[r2SCAN meta-GGA] Sn2SeTe [P4/mmm]: volume = 29.9 Å³ per atom
[AM05+SOC] PbSiBi₂ [No. 156]: mean Fermi velocity = 6.196 10⁵ m/s
[DFT-LDA] ScB₂N₃ [No. 187]: computed band gap = 0.00 eV
[PW91] In₄GaAl₃N₈ [No. 8], biaxially strained by +1% in the (001) plane, cell otherwise fixed: computed smallest direct gap = 0.732 eV
[DFT-LDA] AgAl3 [P-6m2] (remark: doubtful): density of states within about 0.2 eV of the Fermi level = 0.429 states/eV per atom, mean Fermi velocity = 8.121 10⁵ m/s
[DFT (PBE)] Li2PbNAs [P4/mmm], -1% biaxial strain in the (001) plane: lowest optical phonon at the zone centre (negative if imaginary) = -38.36 cm⁻¹
[DFT (PBEsol)] theta-tantalum(III) nitride, (0001)-plane biaxial strain: +2.4%: strain normal to the (0001) plane = -0.827 %
[DFT (PBE)] A15 V3Au [Pm-3n]: volume = 14.4 Å³ per atom; vs measured: V3Au (Pm-3m): volume 15.57 Å³/atom (diffraction)
[vdW-DF-C09] GaAlO3 [Cm], -0.8% biaxial strain in the (001) plane: computed smallest direct gap = 3.073 eV; vs measured: GaAlO3 (alloy, R-3c): band gap 6.45 eV (film, XPS energy-loss onset)
[DFT (PBEsol)] Ba₂SnTiO₆ [No. 123] (remark: doubtful): hole mass (harmonic mean over directions) = 1.149 m_e
[DFT (PBEsol)] w-boron nitride, uniaxial strain ε = -1.5% along [112̄0]: lattice constant a = 2.536 Å, lattice constant c = 4.206 Å, density = 3.550 g/cm³, mean distance to the nearest neighbour = 1.546 Å, shortest distance from B to its first shell of neighbours = 1.546 Å, longest distance from B to its first shell of neighbours = 1.574 Å; vs measured: unstrained BN (w-BN, wurtzite-like, P63mc): density 3.49 g/cm³; unstrained BN (wurtzite (B4), P63mc): a = 2.55, c = 4.215 Å (X-ray powder diffraction)
[DFT (PBE)] Pt₂Hg₂O₇ [No. 227], uniaxial strain ε = -1% along [001]: energy relative to the unstrained cell = 0.745 meV/atom, uniaxial stress, positive in tension = -1.742 GPa
[DFT-LDA] Ge₅Si [No. 164], (0001)-plane biaxial strain: -3%: lowest optical phonon at the zone centre (negative if imaginary) = 37.99 cm⁻¹
[DFT (PBEsol)] Ti₂NBr [No. 187], (0001)-plane biaxial strain: -2%: volume = 12.7 Å³ per atom
[PBE0] calcium titanium trioxide [No. 160]: computed band gap = 4.57 eV; vs measured: CaTiO3 (perovskite): band gap 3.5 eV (approximate value)
[DFT (PBE)] AlInO₃ [No. 167]: elastic constant C13 = 82.78 GPa, elastic constant C33 = 282.7 GPa, elastic constant C44 = 83.06 GPa, Poisson's ratio (Hill average) = 0.326, longitudinal speed of sound in a polycrystal = 6.692 km/s, transverse speed of sound in a polycrystal = 3.400 km/s
[optB88-vdW] Ru₂PtNi [No. 156], (0001)-plane biaxial strain: -1.5%: mean Fermi velocity = 3.141 10⁵ m/s, energy relative to the unstrained cell = 9.744 meV/atom, mean in-plane stress, positive in tension = -7.827 GPa
[DFT (PBEsol)] Au₄In₃Sn [No. 25], (010)-plane biaxial strain: -1.5% (remark: doubtful: the k-mesh, or the interpolation on it, may be too coarse): density of states within about 0.2 eV of the Fermi level = 0.326 states/eV per atom
[PET-OMat-S (machine-learned potential)] Ga6Al2P7As [P3m1], +2.25% biaxial strain in the (0001) plane: volume = 22.0 Å³ per atom
[DFT (PBE)] elemental gallium-I, at 8 gigapascals (remark: without LO-TO splitting): highest zone-center phonon = 268 cm⁻¹; vs measured: Ga (Cmce) at ambient pressure: highest zone-centre phonon 246 cm⁻¹ (Raman scattering)
[DFT (PBE)] rutile PdF2 [P42/mnm]: volume = 14.1 Å³ per atom; vs measured: volume 13.87 Å³/atom (diffraction)
[DFT (PBE)] defect chalcopyrite HgGa2S4 [I-4]: computed band gap = 1.57 eV; vs measured: band gap 2.79 eV (thiogallate, 300 K, indirect, optical)
[r2SCAN+D4] B4 magnesium monoxide, +1.8% shear, axes [11̄00] and [0001] (remark: without LO-TO splitting): highest zone-center phonon = 543 cm⁻¹; vs measured: unstrained MgO (rocksalt, Fm-3m): highest zone-centre phonon 396 cm⁻¹ (single crystal, 300 K, infrared spectroscopic ellipsometry)
[DFT (PBE)] Li₂TaNbO₆ [No. 5], uniaxial strain ε = +1.5% along [010]: hole mass (harmonic mean over directions) = 1.549 m_e, energy relative to the unstrained cell = 1.161 meV/atom, uniaxial stress, positive in tension = 2.361 GPa
[SevenNet-l3i5 (machine-learned potential)] scandium orthoaluminate [No. 161]: volume = 10.0 Å³ per atom; vs measured: ScAlO3 (Pnma): volume 9.30 Å³/atom (293 K, diffraction)
[revPBE] MnRh₃B₂C₂ [No. 187]: density of states within about 0.2 eV of the Fermi level = 0.279 states/eV per atom
[DFT (PBEsol)] CoNi₃Si₄ [No. 6], uniaxial strain ε = +3% along [010]: density of states within about 0.2 eV of the Fermi level = 0.295 states/eV per atom
[PBE0@PBE] Cd₂SSe [No. 115], biaxially strained by +4.5% in the (001) plane, cell otherwise fixed: computed band gap = 2.08 eV
[rev-vdW-DF2] Fe3SSe2 [P4/nmm], +1.6% biaxial strain in the (001) plane: volume = 17.6 Å³ per atom
[MACE-MPA-0 (machine-learned potential)] B1 scandium monoarsenide: longitudinal speed of sound in a polycrystal = 5.732 km/s, transverse speed of sound in a polycrystal = 3.414 km/s, elastic Debye temperature = 409.8 K
[PET-OMAD-S (machine-learned potential)] VW4Si10 [I4/mmm], +2% biaxial strain in the (100) plane, other dimensions held: energy relative to the unstrained cell = 16.43 meV/atom, mean in-plane stress, positive in tension = 9.514 GPa
[MACE-MPA-0 (machine-learned potential)] LaTiAl2O6 [Imm2] (remark: without LO-TO splitting): highest zone-center phonon = 758 cm⁻¹